Calculated properties

rock-salt ScAs (Fm-3m) (-2.4% biaxial strain in the (001) plane) was studied in MACE-MPA-0 (machine-learned potential) (remark: without LO-TO splitting), where its top optical phonon equals 261 cm⁻¹.

VMoC (I-4m2) was studied in PET-MAD-S 1.6 (machine-learned potential) (remark: without LO-TO splitting), where its top optical phonon equals 795 cm⁻¹.

Within PBE, perovskite KMgF3 (remark: without LO-TO splitting) is found to have a top optical phonon of 427 cm⁻¹. In experiments on KMgF3 (Pm-3m), the highest zone-centre phonon is 457 cm⁻¹ (at room temperature, by far-infrared reflectivity, on a single crystal).

Within PBEsol, dolomite-type MgB2SnO6 (remark: without LO-TO splitting) is found to have a top optical phonon of 1229 cm⁻¹.

Within PET-MAD-S 1.6 (machine-learned potential), W2Ta (I4/mmm) (constrained to the W2Mo lattice) (remark: without LO-TO splitting) is found to have a top optical phonon of 197 cm⁻¹.

Ga2BAs2Sb (I-4m2) was studied in PBEsol (remark: without LO-TO splitting), where its top optical phonon equals 550 cm⁻¹.

rock-salt CaTe was studied in LDA (remark: without LO-TO splitting), where its top optical phonon equals 171 cm⁻¹.

WNb2CN2 (P-6m2) was studied in SevenNet-l3i5 (machine-learned potential) (remark: without LO-TO splitting), where its top optical phonon equals 584 cm⁻¹.

hexagonal close-packed Lu was studied in MACE-MPA-0 (machine-learned potential) (remark: without LO-TO splitting), where its top optical phonon equals 71 cm⁻¹.

β-brass (CuZn) (under biaxial strain of +2% in the (111) plane, other dimensions fixed) was studied in r2SCAN (remark: without LO-TO splitting), where its top optical phonon equals 203 cm⁻¹.

Within PBE, AgCuAl2 (P4/mmm) (remark: without LO-TO splitting) is found to have a top optical phonon of 291 cm⁻¹.

Within PBEsol, cubic AlP (ε_biax = +0.8% in the (110) plane) (remark: without LO-TO splitting) is found to have a top optical phonon of 430 cm⁻¹. Measurements on unstrained AlP (F-43m) find a zone-centre TO phonon of 54.6 meV (300 K).

Within PBEsol, PbGe (F-43m) (remark: without LO-TO splitting) is found to have a top optical phonon of 178 cm⁻¹.

Within PBEsol, rock-salt HfN (uniaxially strained by +1.6% along [110], zero transverse strain) (remark: without LO-TO splitting) is found to have a top optical phonon of 502 cm⁻¹.

Within PBEsol, AlH3 (R-3c) (at 4.5 GPa) (remark: without LO-TO splitting) is found to have a top optical phonon of 1963 cm⁻¹.

rock-salt TiN (Fm-3m) (-3.6% uniaxial strain along [110]) was studied in PBEsol (remark: without LO-TO splitting), where its top optical phonon equals 576 cm⁻¹.

Within PBEsol, zinc-blende CdTe (pressure: 3 GPa) (remark: without LO-TO splitting) is found to have a top optical phonon of 158 cm⁻¹. As measured, CdTe (F-43m) at ambient pressure has a highest zone-centre phonon of 141 cm⁻¹ (Raman scattering).

Within MACE-MPA-0 (machine-learned potential), CaGaSiH (P3m1) (remark: without LO-TO splitting) is found to have a top optical phonon of 1171 cm⁻¹.

Within LDA, WRuSi (F-43m) (remark: without LO-TO splitting) is found to have a top optical phonon of 322 cm⁻¹.

Within r2SCAN, rock-salt ZrN (Fm-3m) (under biaxial strain of -3% in the (001) plane, other dimensions fixed) (remark: without LO-TO splitting) is found to have a top optical phonon of 574 cm⁻¹.

rutile MgF2 (P42/mnm) (-1% uniaxial strain along [001]) was studied in PBEsol (remark: without LO-TO splitting), where its top optical phonon equals 506 cm⁻¹. As measured, unstrained MgF2 (rutile, P42/mnm) has a highest zone-centre phonon of 511.2 cm⁻¹ (single crystal, 300 K, Raman spectroscopy).

Within MACE-MPA-0 (machine-learned potential), Sr2PbO3 (Immm) (remark: without LO-TO splitting) is found to have a top optical phonon of 502 cm⁻¹.

Within PBEsol, half-Heusler YNiSb (ε_biax = +1.2% in the (001) plane) (remark: without LO-TO splitting) is found to have a top optical phonon of 202 cm⁻¹.

breithauptite (NiSb) was studied in PBEsol (remark: without LO-TO splitting), where its top optical phonon equals 264 cm⁻¹.